Experiment gives undoped HgSe (F-43m) a band gap of 0.0 eV (zero-gap material). With PBE0, we obtain for neutral interstitial Hg (Hg_i) in HgSe (Pnma) (32-atom cell) (remark: doubtful: the step to a band edge, which was taken from another method's bands, may not hold here) a computed largest Eg near the Fermi energy of 1.208 eV and a computed HOMO-LUMO energy gap ΔEHL of 1.208 eV.
With HSE06, we obtain for a neutral Se monovacancy (V_Se) (next to 3 Cd and 1 Mg) in MgCdSSe (Cm) (36-atom cell) a computed largest Eg near the Fermi energy of 2.458 eV and a computed HOMO-LUMO energy gap ΔEHL of 2.458 eV.
With HSE06, we obtain for Pt replacing Ni (Pt_Ni) in hexagonal perovskite BaNiO3 (1 in 6) a computed largest Eg near the Fermi energy of 2.851 eV and a computed HOMO-LUMO energy gap ΔEHL of 2.851 eV.
With r2SCAN-L, we obtain for Mg2HgZnTe4 (P-4m2) a computed largest Eg near the Fermi energy of 1.309 eV and a computed HOMO-LUMO energy gap ΔEHL of 1.309 eV.
Calculations on Rb2KCoH6 (Fm-3m) with HSE06 yield a computed largest Eg near the Fermi energy of 4.403 eV and a computed HOMO-LUMO energy gap ΔEHL of 4.403 eV.
Calculations on Bi substituting for Al in 2H-CuAlO2 (P63/mmc) (1 in 8) with M06-2X yield a computed largest Eg near the Fermi energy of 5.697 eV and a computed HOMO-LUMO energy gap ΔEHL of 5.697 eV.
Experimentally, undoped MgTe (F-43m) has a band gap of 3.5 eV (quoted in the Experimental column of Table 1). Calculations on Re substituting for Mg in NiAs-type MgTe (P63/mmc) (1 in 18) with revM11 (remark: doubtful) yield a computed largest Eg near the Fermi energy of 5.925 eV.
In the lab, undoped TiO2 (phase not stated) shows a band gap of 3.2 eV. Calculations on Sb replacing Ti (Sb_Ti) in ramsdellite-type TiO2 (25% Sb) with HSE06 yield a computed largest Eg near the Fermi energy of 3.649 eV and a computed HOMO-LUMO energy gap ΔEHL of 0.000 eV.